First-principles data

Q: What does PBEsol give for 2H-YCuO2 (space group P63/mmc)?
A: The average volume per atom is 15.1 A^3/atom.

Task: estimate the HSE06 result for Ti3CN2 (space group P-3m1) (remark: doubtful: it includes the strain energy of another functional's geometry).
Answer: ΔH<sub>f</sub> -1.59 eV atom⁻¹

Task: estimate the r²SCAN result for rock-salt InN (space group Fm-3m) (-1.5% uniaxial strain along [110]).
Answer: lowest optical phonon frequency at Γ (imaginary shown as negative) 254.1 cm^-1

As measured, WSe2 (P63/mmc) has a smallest direct gap of 1.71 eV (2H, 77 K, A exciton transition energy, exciton binding not added).
Task: estimate the HSE06+D3 result for 2H-tungsten(IV) selenide.
Answer: calculated minimum direct energy gap 2.039 eV

Q: What does PBEsol give for YZrSnC (space group P6<sub>3</sub>mc, #186)?
A: The bulk elastic modulus is 110 GPa.

Q: What does r2SCAN+D3(BJ) give for Li2NaTaS4 (space group P-42m) (+4.5% biaxial strain in the (001) plane)?
A: The energy relative to the unstrained structure is 11.39 meV atom⁻¹ and the mean in-plane stress (negative in compression) is 1.211 GPa.

Task: estimate the HSE06+BSE result for Na<sub>2</sub>CdCl<sub>4</sub> (space group Cmmm, #65) (at the lattice parameters of Na<sub>2</sub>MgCl<sub>4</sub>).
Answer: E<sub>B</sub> of the lowest-lying direct exciton 1.121 eV and refractive index at λ = 589 nm from the Bethe–Salpeter equation 1.843

Task: estimate the BEEF-vdW result for Fe<sub>3</sub>N<sub>2</sub> (space group I4/mmm, #139) (+0.75% strain applied along the [100] axis) (remark: not the ground state).
Answer: net spin moment 0.00 Bohr magnetons per atom

Task: estimate the rVV10 result for ordered SiS<sub>0.5</sub>Te<sub>1.5</sub> (space group Cm, #8).
Answer: ΔH<sub>f</sub> -0.12 eV atom⁻¹

Task: estimate the PBEsol result for LaLu3O6 (space group R3).
Answer: ΔH<sub>f</sub> -3.53 eV atom⁻¹

Task: estimate the rev-vdW-DF2 result for V<sub>2</sub>AuCu (space group P4mm, #99).
Answer: average volume per atom 14.1 A^3/atom

Task: estimate the HISS+SOC result for In<sub>3</sub>Al<sub>2</sub>NAs<sub>4</sub> (space group R3m, #160) (at the lattice parameters of In<sub>3</sub>Al<sub>2</sub>NP<sub>4</sub>).
Answer: calculated band gap 0.00 eV

Q: What does LDA give for InAl3Ga3P4Sb3 (space group Cm) (+3% biaxial strain in the (001) plane, other dimensions held)?
A: The calculated minimum direct energy gap is 0.154 eV.

Q: What does r²SCAN give for ordered Sn<sub>0.5</sub>Ge<sub>0.5</sub>S<sub>0.75</sub>Se<sub>0.25</sub> (space group Cm, #8) ((001) in-plane biaxial strain of -2%) (remark: doubtful: it relaxed to a cell whose proportions differ from the given one's by over 8%; without LO-TO splitting)?
A: The maximum zone-center phonon frequency (no LO-TO splitting) is 249 cm^-1.

Task: estimate the PBEsol result for Ba<sub>3</sub>Y<sub>4</sub>O<sub>9</sub> (space group R-3, #148) (remark: without LO-TO splitting).
Answer: maximum zone-center phonon frequency (no LO-TO splitting) 677 cm^-1

As measured, unstrained SiC (3-layer polytype, F-43m) has a highest zone-centre phonon of 795 cm⁻¹ (Raman).
Task: estimate the r²SCAN result for 27R-carborundum ((0001) in-plane biaxial strain of +0.8%) (remark: without LO-TO splitting).
Answer: maximum zone-center phonon frequency (no LO-TO splitting) 955 cm^-1

Task: estimate the HSE06 result for MgY<sub>2</sub>ScC (space group P4/mmm, #123).
Answer: DOS near E<sub>F</sub> (about ±0.2 eV) 0.712 states/eV per atom, VRH shear modulus G 54.84 GPa, Young's modulus E in the Hill approximation 132.6 GPa, elastic stiffness coefficient c<sub>11</sub> 130.5 GPa, elastic stiffness coefficient c<sub>12</sub> 47.94 GPa and elastic stiffness coefficient c<sub>13</sub> 41.90 GPa

Q: What does r²SCAN give for MgBeAsH (space group P3m1, #156) (at the lattice parameters of MgBePH)?
A: The DOS near E<sub>F</sub> (about ±0.2 eV) is 0.038 states/eV per atom.

Q: What does PBEsol give for BaMgAu (space group P4/nmm, #129)?
A: The elastic stiffness coefficient c<sub>33</sub> is 21.55 GPa, the elastic stiffness coefficient c<sub>44</sub> is 14.13 GPa, the ν (Hill average) is 0.315, the longitudinal sound speed in the polycrystalline material is 2.410 km s⁻¹, the transverse wave speed c<sub>T</sub> in a polycrystalline solid is 1.252 km s⁻¹ and the Debye temperature Θ<sub>D</sub> from the average sound velocity is 136.2 K.

Task: estimate the PBEsol result for ordered In<sub>0.4</sub>Ga<sub>0.6</sub>P<sub>0.8</sub>Sb<sub>0.2</sub> (space group R3m, #160).
Answer: VRH shear modulus G 35.70 GPa, Young's modulus E in the Hill approximation 91.05 GPa, elastic stiffness coefficient c<sub>11</sub> 118.3 GPa, elastic stiffness coefficient c<sub>12</sub> 45.49 GPa, elastic stiffness coefficient c<sub>13</sub> 35.99 GPa and elastic stiffness coefficient c<sub>33</sub> 136.0 GPa

Q: What does PBEsol give for YBaO2Cl (space group P4mm)?
A: The static dielectric constant ε<sub>0</sub> is 8.8.

Task: estimate the PET-OMat-S (machine-learned potential) result for Ca<sub>2</sub>YS<sub>3</sub> (space group P-3m1, #164) (+3% strain applied along the [0001] axis) (remark: without LO-TO splitting).
Answer: maximum zone-center phonon frequency (no LO-TO splitting) 288 cm^-1

Q: What does PBEsol give for ordered Mg<sub>0.5</sub>Cd<sub>0.5</sub>Se (space group P-4m2, #115)?
A: The lowest optical phonon frequency at Γ (imaginary shown as negative) is 39.40 cm^-1, the ⟨ε<sub>∞</sub>⟩ is 5.998 and the static refractive index n(0) averaged over directions is 2.449.

Q: What does vdW-DF give for CoN (space group F-43m)?
A: The average volume per atom is 10.1 A^3/atom.

Q: What does PET-MAD-S 1.6 (machine-learned potential) give for SrSb2SnO6 (space group R3) (at 4 GPa)?
A: The average volume per atom is 14.7 A^3/atom.

Task: estimate the PBEsol result for Al<sub>2</sub>BP<sub>3</sub> (space group Imm2, #44) ((001) in-plane biaxial strain of +0.75%).
Answer: energy relative to the unstrained structure 1.017 meV atom⁻¹ and mean in-plane stress (negative in compression) 1.272 GPa

Task: estimate the PBEsol result for HfTe2 (space group P-3m1).
Answer: average volume per atom 28.7 A^3/atom

Task: estimate the r²SCAN result for Sr2Mn2OS2F2 (space group I4/mmm).
Answer: highest spin moment of any atom 4.106 μB

Task: estimate the PBEsol result for NbRhCu<sub>4</sub> (space group F-43m, #216) (3 GPa) (remark: without LO-TO splitting).
Answer: maximum zone-center phonon frequency (no LO-TO splitting) 406 cm^-1

Q: What does PBEsol give for TaHfWMo (space group F-43m, #216) (at the lattice parameters of TaNbWMo)?
A: The electrical resistivity at 300 K is 9.2 uOhm cm.

Task: estimate the r²SCAN result for cubic perovskite rubidium magnesium trichloride (+1% biaxial strain in (110), no Poisson relaxation).
Answer: calculated minimum direct energy gap 5.438 eV

Task: estimate the PBEsol result for ordered GaP<sub>0.25</sub>Sb<sub>0.75</sub> (space group Cm, #8) ((001) in-plane biaxial strain of -2.4%).
Answer: average volume per atom 25.4 A^3/atom